At the GW (G0W0 from HSE06) level, Ga substituting for Ag in Ag2CdGeS4 in Pmn21 (1 in 8) shows a calculated widest gap in the density of states around EF of 1.982 eV and a calculated energy gap between occupied and unoccupied states of 1.982 eV. In the lab, undoped Ag2CdGeS4 (Pna21) shows a band gap of 2.32 eV (UV/vis/NIR diffuse reflectance).